Computed values

Nb2Co3Ni3 in C222, no. 21 by HSE06 → calculated E_gap 0.00 eV
AlTiZnGa in Pmmm by r²SCAN → calculated E_gap 0.00 eV
ScLaRu2Sn2 in P4mm, no. 99 by r²SCAN → ρ_calc 7.374 g/cm^3, average nearest-neighbor distance 2.776 Å, a-axis length 4.504 Å, unit-cell edge length c 6.920 Å, mean distance between the scandium site and the 10 closest atoms 3.078 Å
Cu2NiSiO4 in P2/m, +1.6% uniaxial strain along [001], other dimensions held by MACE-MPA-0 (machine-learned potential) (remark: without LO-TO splitting) → highest phonon wavenumber at q = 0 (without LO–TO splitting) 688 cm^-1
KSeO2F in P2_1/m, no. 11 by RS-DDH → calculated min. direct gap 6.668 eV
CaCo2SiSb in I4mm, no. 107 by PBEsol → C33 138.6 GPa, C44 69.19 GPa, ν (Hill average) 0.258, longitudinal wave velocity of the polycrystalline aggregate 5.407 km/s, polycrystalline shear wave velocity 3.089 km/s, θD^el 400.0 K
Heusler Co2MnGa in Fm-3m, no. 225, uniaxially strained by +4.5% along [111] by r²SCAN+SOC → electronic density of states near the Fermi level (within about 0.2 eV) 0.830 states/eV per atom, maximum local spin moment 3.121 μB, magnitude of the largest atomic orbital magnetic moment 0.021 μB; vs experiment: unstrained Co2MnGa (L21, Fm-3m): ordered moment = 3 μB (for Mn)
Mg2CaBN3 in P6_3/mmc, no. 194, -1.5% biaxial strain in (0001), no Poisson relaxation by PBEsol (remark: without LO-TO splitting) → highest phonon wavenumber at q = 0 (without LO–TO splitting) 1737 cm^-1
ordered Ta0.5Nb0.5Cr2 in F-43m, no. 216, with the lattice vectors of HfNbCr4 by HSE06 → calculated E_gap 0.00 eV
CsNaMoCl6 in P312, no. 149, +2.4% biaxial strain in (0001), no Poisson relaxation by HSE06 → calculated E_gap 1.55 eV
AuS2Cl in C222_1, no. 20, with the lattice vectors of AuS2Br by r²SCAN+D3(BJ) → lowest ω_opt(Γ) (< 0 if imaginary) 41.45 cm^-1
L12 Pt3Ag in Pm-3m by r²SCAN → electronic density of states near the Fermi level (within about 0.2 eV) 0.855 states/eV per atom, directionally averaged bare plasma frequency 6.536 eV, orientationally averaged ρλ figure of merit 7.023 10⁻¹⁶ Ω m²
Ga2Al2BSb5 in R3m, no. 160 by r²SCAN → volume 27.0 Å^3/atom
Y2Fe4Si3Ge in Amm2, no. 38, +2.4% biaxial strain in (001), no Poisson relaxation by MS1 → electronic density of states near the Fermi level (within about 0.2 eV) 0.707 states/eV per atom
MgHg2ZnSe4 in R3m, +2.4% uniaxial strain along [0001] by r²SCAN → strain energy Es 3.220 meV per atom, stress along the uniaxial loading direction (positive for tension) 1.624 GPa
ordered In0.625Al0.375Sb in Cm, no. 8 by HSE06 → calculated E_gap 0.94 eV
ordered In0.5Ga0.5N in R3m, no. 160, (0001)-plane biaxial strain: +2% by PBEsol+D3(BJ) → calculated min. direct gap 0.233 eV; vs experiment: In0.5Ga0.5N (alloy, wurtzite, P63mc): band gap = 1.75 eV (film, 295 K, optical absorption)
Ca2Rh3Ni2B4 in Fmmm, no. 69 by r²SCAN+rVV10 → electronic density of states near the Fermi level (within about 0.4 eV) 0.285 states/eV per atom
Ga7N2P2As3 in R3m, no. 160 by r²SCAN → volume 18.7 Å^3/atom
RuRh3 in P4/mmm, no. 123 by r²SCAN → ρ_calc 12.45 g/cm^3, average nearest-neighbor distance 2.668 Å, a-axis length 2.680 Å, unit-cell edge length c 7.609 Å, mean distance between the ruthenium site and the 12 closest atoms 2.669 Å
ordered AlP0.6As0.4 in Imm2, no. 44 by LDA (remark: doubtful) → electron effective mass m* 0.33 mₑ
LiHg2BSe4 in I-4, -3% biaxial strain in the (001) plane by HSE06 → calculated min. direct gap 1.786 eV, strain energy Es 10.30 meV per atom, direction-averaged in-plane stress σip (positive for tension) -2.495 GPa
brownmillerite Sr2In2O5, (100)-plane biaxial strain: -1.2% by PBEsol → volume 15.2 Å^3/atom; vs experiment: unstrained Sr2In2O5 (Ima2): volume = 15.46 Å³/atom (diffraction)
Ga2PN in P-4m2, no. 115 by LC-ωPBE → calculated min. direct gap 5.061 eV